First-principles data

Task: estimate the r2SCAN+U result for ZrCu₃O₅ (P1̄).
Answer: calculated least direct gap 1.58 eV

Q: What does HSE give for BaAl2Sb2O7 (R32)?
A: The calculated least direct gap is 4.74 eV.

Task: estimate the HSE result for Ru₄Ac₈O₁₉ (P4̄).
Answer: calculated least direct gap 2.00 eV

Q: What does HSE give for ZnCu₄S₃ (C2)?
A: The calculated least direct gap is 1.69 eV.

Q: What does r2SCAN+U give for Mn₂Mg₃O₅ (R3̄m)?
A: The calculated least direct gap is 3.01 eV.

Task: estimate the r²SCAN result for Ba2TaO5 (P21).
Answer: calculated least direct gap 1.22 eV

In the lab, TiZrO4 (alloy, Pbcn) shows a band gap of 3.65 eV (diffuse reflectance at room temperature).
Task: estimate the HSE result for TiZrO₄ (P2/c).
Answer: calculated least direct gap 5.09 eV

Q: What does HSE give for V₂MnS₃ (R3̄c)?
A: The calculated least direct gap is 2.93 eV.